Computed values

formula & symmetry & case & method & remark & result & measured \\
\hline
CsI$_{4}$ & P2$_{1}$/c & - & r2SCAN+rVV10 & - & theoretical density 4.66 g/cm³; E$_{hull}$ (compound itself excluded from the hull) -7 meV per atom; cohesive energy 2.09 eV/atom & - \\
CsNbN2 & Ima2 & no spin & DFT (r2SCAN) & - & computed E$_{g}$ (direct) 2.16 eV & - \\
NaBF$_{4}$ (sodium borofluoride) & I4$_{1}$/a & - & DFT (r2SCAN) & - & high-frequency dielectric constant ε$_{∞}$ (r2SCAN) 1.82 & - \\
AlAsO$_{4}$ (aluminum orthoarsenate) & I4$_{1}$md & - & DFT (r2SCAN) & - & highest hole effective mass in any crystal direction 1.98 m₀; VB1–VB2 splitting at the VBM 0.63 eV; smallest vertical gap to the next band up among states near the conduction band edge 2.83 eV; closest approach in energy of the top valence band to the next lower band around the VBM 0.57 eV & - \\
AlHSiSr & P3m1 & - & DFT (r2SCAN) & - & largest squared coupling factor of the longitudinal thickness mode 3.3 %; d$_{33}$,max 8.8 pC/N; piezoelectric coefficient e$_{33}$ along the direction of its maximum 0.62 C/m2; highest e$_{31}$,f of a substrate-clamped film 0.41 C/m2; maximum piezoelectric voltage constant g$_{33}$ 54.8 mV m/N; highest thin-film figure of merit for energy harvesting (e31,f²/ε) 1.1 GPa & - \\
zinc-blende CdTe & F-43m & - & r2SCAN+rVV10 & - & static dielectric constant ε$_{0}$ 10.5 & static permittivity 10.36 \\
Ba$_{3}$In$_{2}$O$_{9}$U & P$\bar{3}$m1 & - & r2SCAN+rVV10 with independent particles and HSE06's gap, at 589 nm & - & double refraction at 589 nm (if that is longer than the direct-gap wavelength) 0.022; sub-direct-gap refractive index n(589 nm) 2.06 & - \\
FrCl3 & R-3m & - & r2SCAN+rVV10 & - & formation energy per atom -1.30 eV/atom & - \\
TeI$_{2}$ (tellurium(II) iodide) & C2/m & - & an independent-particle absorption spectrum (r2SCAN+rVV10, shifted to HSE06's gap) & - & optical birefringence at 589 nm 2.485; index of refraction at 589 nm 3.66; computed optical absorption edge minus bandgap 0.38 eV & - \\
AcAuHg & P-6m2 & - & DFT (PBE) & - & volume 27.9 A^3/atom & - \\
K2Te & Fm-3m & - & r2SCAN+rVV10 & - & volume 44.6 A^3/atom & volume 45.15 Å³/atom (diffraction) \\
CdHg$_{2}$Li$_{4}$Pd & R3m & - & DFT (r2SCAN) & - & bulk modulus 45 GPa & - \\
AgGeInSe$_{4}$ & I$\bar{4}$ & - & r2SCAN+rVV10 & - & computed E$_{g}$ 1.45 eV & AgGeInSe4 (tetragonal): band gap 1.58 eV \\
Al$_{2}$SbSe$_{6}$Y & Pm & - & DFT (r2SCAN) & - & high-frequency dielectric constant ε$_{∞}$ (r2SCAN) 7.09 & - \\
Au$_{2}$Ge$_{2}$SrTh & P$\bar{3}$m1 & - & DFT (PBEsol) & - & computed E$_{g}$ 0.00 eV & - \\
AuCsSe & Cmcm & - & an independent-particle absorption spectrum (r2SCAN, shifted to HSE06's gap) & by direct transitions alone, 0.37 eV above the indirect gap & photon energy at α = 1 × 10⁴ cm⁻¹ 2.97 eV & - \\